{"compound": "alpha-MoSi2", "space_group": "I4/mmm", "method": "SevenNet-0 (machine-learned potential)", "formation energy [eV/atom]": -0.6, "experimental value": "formation enthalpy = -130 kJ/mol"}
{"compound": "HfZrSi2O8", "space_group": "P2", "method": "GGA-PBEsol", "formation energy [eV/atom]": -3.0}
{"compound": "Al4P2AsSb", "space_group": "Cm", "method": "PBE+D4", "remark": "doubtful: it includes the strain energy of another functional's geometry", "formation energy [eV/atom]": -0.4}
{"compound": "ordered In₂Sc₀.₅Al₀.₅AsN₂", "space_group": "P3m1", "method": "PET-MAD-S 1.6 (machine-learned potential)", "formation energy [eV/atom]": -0.3}
{"compound": "WMoS2Se2", "space_group": "Cm", "method": "PBE+D3(BJ)", "formation energy [eV/atom]": -0.8}
{"compound": "Al3 Ru2", "space_group": "I4/mmm", "method": "GGA-PBE", "formation energy [eV/atom]": -0.7}
{"compound": "ordered HfGe₀.₅Si₀.₅O₄", "space_group": "I4̄", "method": "GGA-PBEsol", "formation energy [eV/atom]": -3.0}
{"compound": "Bi1 Cs5 Sb2 Sr2", "space_group": "I4mm", "method": "PET-OMat-S+D3(BJ) (machine-learned potential)", "formation energy [eV/atom]": -0.6}
{"compound": "In1 La2 Sr1", "space_group": "Fm3̄m", "method": "GGA-PBE", "formation energy [eV/atom]": -0.1}
{"compound": "monoclinic HfO2", "space_group": "P21/c", "method": "SevenNet-0 (machine-learned potential)", "formation energy [eV/atom]": -3.6, "experimental value": "formation enthalpy = -1145 kJ/mol (monoclinic)"}
{"compound": "Ge1 Pd1 Pt3 Si3", "space_group": "Pm", "method": "PET-MAD-S 1.6 (machine-learned potential)", "formation energy [eV/atom]": -0.6}
{"compound": "Ta3NbO10", "space_group": "Amm2", "method": "WC", "formation energy [eV/atom]": -2.8}
{"compound": "Co1 Ir1 Ni2 Si4", "space_group": "P2₁/m", "method": "r²SCAN", "remark": "doubtful: it includes the strain energy of another functional's geometry", "formation energy [eV/atom]": -0.5}
{"compound": "LaLuSc2Al4O12", "space_group": "C2/m", "method": "GGA-PBE", "formation energy [eV/atom]": -3.1}
{"compound": "As1 Ga1 In2 Sb2", "space_group": "P3m1", "method": "r²SCAN", "formation energy [eV/atom]": -0.3}
{"compound": "quartz (SiO₂)", "space_group": "P3₁21", "method": "GGA-PBEsol", "remark": "doubtful: it includes the strain energy of another functional's geometry", "formation energy [eV/atom]": -2.9, "experimental value": "formation enthalpy = -910.9 kJ/mol, or -3.147 eV/atom (298 K, Kubaschewski thermochemical tables)"}
{"compound": "Ge4 Si2 Ta3", "space_group": "C222", "method": "PET-OMAD-S (machine-learned potential)", "formation energy [eV/atom]": -0.4}
{"compound": "TiPdCdZn", "space_group": "Pmm2", "method": "PET-MAD-S 1.6 (machine-learned potential)", "formation energy [eV/atom]": -0.2}
{"compound": "Al1 As1 Ga2 Sb2", "space_group": "Cm", "method": "revPBE", "remark": "doubtful: it includes the strain energy of another functional's geometry", "formation energy [eV/atom]": -0.2}
{"compound": "Au2 Nb3", "space_group": "I4/mmm", "method": "PET-MAD-S 1.6 (machine-learned potential)", "formation energy [eV/atom]": -0.2}
{"compound": "Ag1 Mg3", "space_group": "P6₃/mmc", "method": "GGA-PBEsol", "formation energy [eV/atom]": -0.1}
{"compound": "Cu1 O1", "space_group": "P4₂/mmc", "method": "WC", "remark": "doubtful: it includes the strain energy of another functional's geometry", "formation energy [eV/atom]": -0.6, "experimental value": "Cu1 O1 (monoclinic, C2/c): formation enthalpy = -157.3 kJ/mol, or -0.8152 eV/atom"}
{"compound": "Sn2SiGe3", "space_group": "P3m1", "method": "r²SCAN", "formation energy [eV/atom]": 0.1}
{"compound": "WMo2Si6", "space_group": "C222", "method": "r²SCAN", "remark": "doubtful: it includes the strain energy of another functional's geometry", "formation energy [eV/atom]": -0.4}